When GaAu (001) (Pnma, orthorhombic) (film thickness 12.7 Å) is calculated with rVV10, the work function is 4.50 eV.

We ran DFT (PBEsol) on InAgLi2 (110) (F-43m, cubic) (film thickness 11.5 Å) and found that its work function is 3.92 eV.

We ran DFT (PBEsol) on NbTi2HfN4 (010) (C2/m, monoclinic) (film thickness 6.1 Å) and found that its work function is 3.29 eV.

We ran DFT (PBE) on the (001) surface of simple cubic Ge (Pm-3m) (13.5 Å film) and found that its work function is 4.36 eV. Experimentally, Ge (diamond, Fd-3m) has a work function of 4.7 eV ((001) face, UPS).

We ran DFT (PBE) on the (110) surface of TaP (I41md) (4.7 Å film) and found that its work function is 4.57 eV.

We ran DFT (r2SCAN) on TlAgTiMg (110) (F-43m, cubic) (film thickness 7.2 Å) and found that its work function is 4.20 eV.

When rutile RuO2 (001) (film thickness 6.2 Å) is calculated with DFT (PBEsol), the work function is 4.47 eV. Experimentally, RuO2 (tetragonal, P42/mnm) has a work function of 5.2 eV.

When NiIrSi2 (010) (Pmc21, orthorhombic) (film thickness 17.9 Å) is calculated with DFT (PBE), the work function is 4.67 eV.

We ran DFT (LDA) on orthorhombic NiGe (010) (film thickness 5.2 Å) and found that its work function is 4.79 eV.

When MnTe (110) (Fm-3m, cubic) (film thickness 7.9 Å) is calculated with DFT (PBEsol) (remark: not the ground state), the work function is 4.28 eV. Experimentally, MnTe (P63mc) has a work function of 4.2 eV (film, UPS).

When AgLaSb2 (100) (P4/nmm, tetragonal) (film thickness 4.4 Å) is calculated with DFT (PBEsol), the work function is 4.31 eV.

When Ni2LaGe2 (100) (I4/mmm, tetragonal) (film thickness 4.2 Å) is calculated with DFT (PBEsol), the work function is 3.95 eV.

We ran DFT (PBE) on the (11-20) surface of δ-WN (P-6m2) (7.2 Å film) and found that its work function is 4.52 eV. Experimentally, WN (phase not stated) has a work function of 5 eV.

When a film, in (001) orientation, of InAs (~14 Å thick) is calculated with DFT (PBE), the work function is 4.58 eV.

We ran DFT (LDA) on WNbO4 (100) (Cmmm, orthorhombic) (film thickness 6.9 Å) and found that its work function is 5.44 eV.

When trigonal Te (0001) (P3221, trigonal) (film thickness 21.8 Å) is calculated with DFT (PBEsol), the work function is 4.56 eV. Experiment gives Te (A8, P3121) a work function of 4.76 eV (photoelectric).

When Ni2GeSi (010) (Pmc21, orthorhombic) (film thickness 11.2 Å) is calculated with DFT (PBEsol), the work function is 4.48 eV.

When ZnMg (100) (Pmmn, orthorhombic) (film thickness 9.3 Å) is calculated with WC, the work function is 3.51 eV.

When the (100) surface of HfTiSi2 (Pmn21) (5.5 Å film) is calculated with rSCAN, the work function is 4.04 eV.

We ran DFT (PBE) on NiRuSi2 (110) (P4/mmm, tetragonal) (film thickness 6.2 Å) and found that its work function is 4.72 eV.

When SrBa2Si6 (010) (C2/m, monoclinic) (film thickness 8.0 Å) is calculated with DFT (LDA), the work function is 3.18 eV.

When CoIrGeSi (100) (P21, monoclinic) (film thickness 18.4 Å) is calculated with DFT (r2SCAN), the work function is 4.60 eV.

We ran DFT (PBEsol) on NiPdGe2 (010) (Pmc21, orthorhombic) (film thickness 12.0 Å) and found that its work function is 4.37 eV.

We ran DFT (PBEsol) on a film, in (010) orientation, of W2GeSi3 (t_film ≈ 12 Å, surface ∥ parent {110}_tet) and found that its work function is 4.47 eV.